First-principles data

compound & space group & system & method & result & experimental value \\
\hline
Hf$_2$Ta$_3$Pt & R$\bar{3}$m, No. 166 & - & r2SCAN meta-GGA & cell length a 5.430 Å; cell length c 13.47 Å; density 15.86 g/cm^3; average nearest-neighbor distance ⟨d$_{NN}$⟩ 2.874 Å & - \\
Cs$_2$LiAlCl$_6$ & P$\bar{3}$m1, No. 164 & - & r2SCAN meta-GGA & cell length a 7.223 Å; cell length c 6.043 Å; density 3.116 g/cm^3; average nearest-neighbor distance ⟨d$_{NN}$⟩ 2.614 Å & - \\
Nb$_2$AuC & R3m, No. 160 & - & r2SCAN meta-GGA & cell length a 3.152 Å; cell length c 20.87 Å; density 10.96 g/cm^3; average nearest-neighbor distance ⟨d$_{NN}$⟩ 2.357 Å & - \\
Pt$_5$Ag & P4/mmm, No. 123 & - & r2SCAN meta-GGA & cell length a 2.781 Å; cell length c 12.09 Å; density 19.25 g/cm^3; average nearest-neighbor distance ⟨d$_{NN}$⟩ 2.780 Å & - \\
Hf2SSe3 & P-1 & - & r²SCAN+rVV10 & cell length a 6.676 Å; lattice parameter b 7.442 Å; cell length c 7.444 Å; density 6.869 g/cm^3; average nearest-neighbor distance ⟨d$_{NN}$⟩ 2.601 Å & - \\
ordered InAs$_{0.8}$Sb$_{0.2}$ & I$\bar{4}$m2, No. 119 & - & r2SCAN meta-GGA & cell length a 4.390 Å; cell length c 30.92 Å; density 5.549 g/cm^3; average nearest-neighbor distance ⟨d$_{NN}$⟩ 2.672 Å & - \\
Al3BAs4 & R3m & - & DFT (PBEsol) & cell length a 3.860 Å; cell length c 38.35 Å; density 3.941 g/cm^3; average nearest-neighbor distance ⟨d$_{NN}$⟩ 2.312 Å & - \\
Co$_2$PtPdSi$_2$ & P4mm, No. 99 & ε_[110] = +1.5%, uniaxial & r2SCAN meta-GGA & cell length a 3.583 Å; cell length c 5.901 Å; density 10.43 g/cm^3; average nearest-neighbor distance ⟨d$_{NN}$⟩ 2.292 Å; minimum first-shell distance around Pd 2.359 Å; longest Pd–X distance (X = first-shell neighbor) 3.001 Å & - \\
NbIrPb & F$\bar{4}$3m, No. 216 & - & r2SCAN meta-GGA & cell length a 6.289 Å; density 13.15 g/cm^3; average nearest-neighbor distance ⟨d$_{NN}$⟩ 2.723 Å & - \\
K$_2$HfF$_4$Cl$_2$ & C2/m, No. 12 & - & r2SCAN meta-GGA & cell length a 12.02 Å; lattice parameter b 6.044 Å; cell length c 5.079 Å; density 3.644 g/cm^3; average nearest-neighbor distance ⟨d$_{NN}$⟩ 2.259 Å; angle β between the conventional lattice vectors a and c 94.13 ° & - \\
Na$_2$LiAg$_3$C$_6$ & R32, No. 155 & ε_[11$\bar{2}$0] = +2.25%, uniaxial & r2SCAN meta-GGA & cell length a 7.143 Å; cell length c 15.87 Å; density 3.128 g/cm^3; average nearest-neighbor distance ⟨d$_{NN}$⟩ 1.749 Å; minimum first-shell distance around Na 2.578 Å; longest Na–X distance (X = first-shell neighbor) 2.598 Å & - \\
chalcopyrite copper gallium telluride & - & ε_[001] = +0.75%, uniaxial & HSE06 hybrid DFT & cell length a 6.047 Å; cell length c 12.12 Å; density 5.821 g/cm^3; average nearest-neighbor distance ⟨d$_{NN}$⟩ 2.609 Å; minimum first-shell distance around Te 2.597 Å; longest Te–X distance (X = first-shell neighbor) 2.644 Å & unstrained CuGaTe2 (chalcopyrite, I-42d): a = 6.013, c = 11.92 Å, density = 5.99 g/cm³ \\
CsTlHfF6 & P312 & - & r2SCAN meta-GGA & cell length a 6.631 Å; density 4.912 g/cm^3; average nearest-neighbor distance ⟨d$_{NN}$⟩ 2.206 Å & - \\
InNbO4 & Pnc2 & -1.2% biaxial strain in the (001) plane & r2SCAN meta-GGA & cell length a 5.138 Å; lattice parameter b 4.773 Å; cell length c 5.886 Å; density 6.253 g/cm^3; average nearest-neighbor distance ⟨d$_{NN}$⟩ 1.934 Å; minimum first-shell distance around O 1.871 Å & - \\
Fe$_2$CrCSn & P4/mmm, No. 123 & - & r2SCAN meta-GGA & cell length a 3.906 Å; cell length c 4.061 Å; density 7.891 g/cm^3; average nearest-neighbor distance ⟨d$_{NN}$⟩ 2.130 Å; minimum first-shell distance around Fe 1.953 Å; longest Fe–X distance (X = first-shell neighbor) 1.953 Å & - \\
Rb$_2$HgO$_2$ & I4/mmm, No. 139 & -3% biaxial strain parallel to (110) & DFT (PBEsol) & cell length a 4.099 Å; cell length c 13.77 Å; density 5.798 g/cm^3; average nearest-neighbor distance ⟨d$_{NN}$⟩ 2.239 Å; minimum first-shell distance around Rb 2.646 Å; longest Rb–X distance (X = first-shell neighbor) 2.986 Å & unstrained Rb2HgO2 (I4/mmm): a = 4.13, c = 14.19 Å (diffraction) \\
BiSbSe2Te & P21/m & at 1 GPa & r²SCAN+D3(BJ) & cell length a 7.199 Å; lattice parameter b 4.148 Å; cell length c 10.05 Å; density 7.019 g/cm^3; average nearest-neighbor distance ⟨d$_{NN}$⟩ 2.821 Å; minimum first-shell distance around Sb 2.667 Å & - \\
HfZrNiS$_4$ & Cm, No. 8 & -1% biaxial strain parallel to (001) & r2SCAN meta-GGA & cell length a 13.05 Å; lattice parameter b 3.636 Å; cell length c 6.287 Å; density 5.743 g/cm^3; average nearest-neighbor distance ⟨d$_{NN}$⟩ 2.350 Å; minimum first-shell distance around Hf 2.507 Å & - \\
Cs$_2$NaTlF$_6$ & Fm$\bar{3}$m, No. 225 & - & r2SCAN meta-GGA & cell length a 8.992 Å; density 5.547 g/cm^3; average nearest-neighbor distance ⟨d$_{NN}$⟩ 2.393 Å & a = 8.995 Å (quoted from Schneider and Hoppe's 1970 synthesis paper) \\